{"compound": "WMoO6", "space_group": "P4mm", "system": "N substituting for O (next to 1 W), 16.7% N", "method": "DFT-PBEsol", "unit cell dimension a [Å]": 5.325, "c-axis length [Å]": 3.986, "d_avg (doped site to nearest atom) [Å]": 1.803, "volume change per atom [%]": 1.371}
{"compound": "LuAlO₃ (LuAP)", "space_group": "Cm", "method": "DFT-PBE", "unit cell dimension a [Å]": 11.60, "cell parameter along the b axis [Å]": 3.177, "c-axis length [Å]": 7.372}
{"compound": "Ta₂Se", "space_group": "P4/nmm", "system": "Hf incorporated on the Ta sublattice (Hf_Ta) (8-fold site), sublattice concentration 1/16", "method": "r²SCAN+D3(BJ)", "unit cell dimension a [Å]": 3.377, "c-axis length [Å]": 9.908, "doped-site bond distance d_avg, averaged over the 8 nearest neighbours [Å]": 2.818, "volume change per atom [%]": 0.573}
{"compound": "K₂Pb₂Si₂O₇", "space_group": "P-3", "system": "P incorporated on the O sublattice (P_O) (2-fold site), sublattice concentration 1/14", "method": "DFT-PBE", "unit cell dimension a [Å]": 5.745, "c-axis length [Å]": 8.350, "doped-site bond distance d_avg, averaged over the 2 nearest neighbours [Å]": 2.348, "volume change per atom [%]": 5.768}
{"compound": "InGaSeTe", "system": "free-standing 2D crystal", "method": "DFT-PBEsol", "unit cell dimension a [Å]": 4.008, "z_max − z_min of the atomic positions [Å]": 5.204}
{"compound": "TaIrSi", "space_group": "Pnma", "experiment": "a = 6.381, b = 3.787, c = 7.268 Å (diffraction, on the paper's own axes)", "method": "DFT-PBEsol", "unit cell dimension a [Å]": 6.366, "cell parameter along the b axis [Å]": 3.777, "c-axis length [Å]": 7.257}
{"compound": "Zn5S4Se", "space_group": "R3m", "method": "DFT-PBE", "unit cell dimension a [Å]": 3.892, "c-axis length [Å]": 47.68, "ρ_calc [g/cm3]": 4.255, "avg. NN distance rNN [Å]": 2.367, "smallest interatomic separation [Å]": 2.350}
{"compound": "TaSe2", "system": "sheet", "method": "DFT-PBE", "unit cell dimension a [Å]": 3.470, "avg. NN distance rNN [Å]": 2.614, "z_max − z_min of the atomic positions [Å]": 3.357, "average distance d_avg from Se to the 3 nearest atoms [Å]": 2.614}
{"compound": "BaMn₂P₂", "space_group": "I4/mmm", "method": "DFT-PBEsol", "unit cell dimension a [Å]": 3.750, "c-axis length [Å]": 12.61}
{"compound": "CuPt-ordered Ga₂PAs", "space_group": "R3m", "method": "DFT-PBEsol", "unit cell dimension a [Å]": 3.922, "c-axis length [Å]": 19.22, "ρ_calc [g/cm3]": 4.773, "avg. NN distance rNN [Å]": 2.379, "smallest interatomic separation [Å]": 2.354}
{"compound": "WMoSi₄", "space_group": "P2", "method": "DFT-r2SCAN", "unit cell dimension a [Å]": 4.583, "cell parameter along the b axis [Å]": 7.940, "c-axis length [Å]": 6.597}
{"compound": "MgZnSiO4", "space_group": "Imma", "method": "DFT-PBEsol", "unit cell dimension a [Å]": 5.704, "cell parameter along the b axis [Å]": 5.786, "c-axis length [Å]": 8.113}
{"compound": "NbWCN", "space_group": "P3m1", "system": "Hf incorporated on the W sublattice (Hf_W), sublattice concentration 1/9", "method": "DFT-PBE", "unit cell dimension a [Å]": 2.982, "c-axis length [Å]": 5.550, "doped-site bond distance d_avg, averaged over the 6 nearest neighbours [Å]": 2.249, "volume change per atom [%]": 0.857}
{"compound": "Pb₄CdTe₅", "space_group": "I4/m", "method": "DFT-r2SCAN", "unit cell dimension a [Å]": 10.17, "c-axis length [Å]": 6.485, "ρ_calc [g/cm3]": 7.819, "avg. NN distance rNN [Å]": 3.129, "smallest interatomic separation [Å]": 3.063}
{"compound": "Rb₃As₅O₉", "space_group": "P31m", "method": "DFT-r2SCAN", "unit cell dimension a [Å]": 8.432, "c-axis length [Å]": 5.749}
{"compound": "SnPt₂Se₆", "space_group": "C2/m", "method": "PBE+D3(BJ)", "unit cell dimension a [Å]": 12.23, "cell parameter along the b axis [Å]": 3.816, "c-axis length [Å]": 8.347, "ρ_calc [g/cm3]": 8.418, "avg. NN distance rNN [Å]": 2.545, "angle β between the conventional lattice vectors a and c [deg]": 95.63}
{"compound": "HgCdS2", "space_group": "Cm", "system": "Cu substituting for Cd (site 2 of 3), 1 in 9", "method": "DFT-PBE", "unit cell dimension a [Å]": 15.47, "cell parameter along the b axis [Å]": 4.188, "c-axis length [Å]": 9.952, "doped-site bond distance d_avg, averaged over the 4 nearest neighbours [Å]": 2.336, "volume change per atom [%]": -2.169}
{"compound": "ferroelectric LiTaO3", "space_group": "R3c", "system": "Ti substituting for Ta, 1 in 8", "method": "DFT-PBEsol", "unit cell dimension a [Å]": 5.134, "c-axis length [Å]": 13.77, "doped-site bond distance d_avg, averaged over the 6 nearest neighbours [Å]": 1.969, "volume change per atom [%]": -0.469}
{"compound": "Re₂AlB₂", "space_group": "Cmmm", "method": "DFT (LDA)", "unit cell dimension a [Å]": 3.023, "cell parameter along the b axis [Å]": 11.50, "c-axis length [Å]": 3.002, "ρ_calc [g/cm3]": 13.39, "avg. NN distance rNN [Å]": 2.109, "smallest interatomic separation [Å]": 1.817}
{"compound": "Sn₇C", "space_group": "P-43m", "method": "DFT-PBE", "unit cell dimension a [Å]": 6.269, "ρ_calc [g/cm3]": 5.683, "avg. NN distance rNN [Å]": 2.529, "average distance d_avg from C to the 4 nearest atoms [Å]": 2.325}
{"compound": "Pd₂GeSi", "space_group": "Pmn2₁", "system": "Sb incorporated on the Ge sublattice (Sb_Ge), with 12.5% antimony and -3% equibiaxial strain parallel to (010) in the ordered crystal's frame", "method": "DFT-PBEsol", "unit cell dimension a [Å]": 3.330, "cell parameter along the b axis [Å]": 6.042, "c-axis length [Å]": 5.986, "doped-site bond distance d_avg, averaged over the 8 nearest neighbours [Å]": 2.760, "volume change per atom [%]": 1.592}
{"compound": "SrRuO3", "space_group": "Pnma", "experiment": "a = 5.568, b = 7.845, c = 5.532 Å (diffraction, on the paper's own axes), density = 6.484 g/cm³ (orthorhombic)", "method": "DFT-PBEsol", "unit cell dimension a [Å]": 5.499, "cell parameter along the b axis [Å]": 7.790, "c-axis length [Å]": 5.526, "ρ_calc [g/cm3]": 6.642, "avg. NN distance rNN [Å]": 2.072, "smallest interatomic separation [Å]": 1.979}
{"compound": "Ca4Ag2PbBi", "space_group": "R-3m", "system": "Pd substituting for Ag, 1 in 8", "method": "DFT-PBE", "unit cell dimension a [Å]": 5.386, "c-axis length [Å]": 26.52, "doped-site bond distance d_avg, averaged over the 14 nearest neighbours [Å]": 3.502, "volume change per atom [%]": -0.695}
{"compound": "L10 FeNi", "experiment": "a = 2.533, c = 3.582 Å (tetrataenite, tetraauricupride type, primitive tetragonal cell, Z=1); FeNi (tetrataenite, P4/mmm): density = 8.28 g/cm³", "method": "DFT-PBEsol", "unit cell dimension a [Å]": 2.483, "c-axis length [Å]": 3.530, "ρ_calc [g/cm3]": 8.739, "avg. NN distance rNN [Å]": 2.483, "smallest interatomic separation [Å]": 2.483}